Computed values

- Y2Ni2In [P4/mbm, tetragonal]: DFT-r2SCAN volume 19.9 Å³ per atom
- Pr2Ir3Si5 [Ibam]: DFT-r2SCAN volume 17.3 Å³ per atom
- SmInS3 [Pnma, orthorhombic]: DFT-r2SCAN volume 21.1 Å³ per atom
- AgSnF6 [P-1, triclinic]: DFT-PBEsol volume 15.2 Å³ per atom [measured: volume 14.73 Å³/atom (diffraction)]
- ScCu2 [P6/mmm]: DFT-r2SCAN volume 15.5 Å³ per atom
- La3NiSi3 [Imm2, orthorhombic]: DFT-r2SCAN volume 23.6 Å³ per atom
- W3Se5S [C2/m]: r²SCAN+rVV10 volume 20.3 Å³ per atom
- Zr3RuO [Pnma]: DFT-r2SCAN volume 16.8 Å³ per atom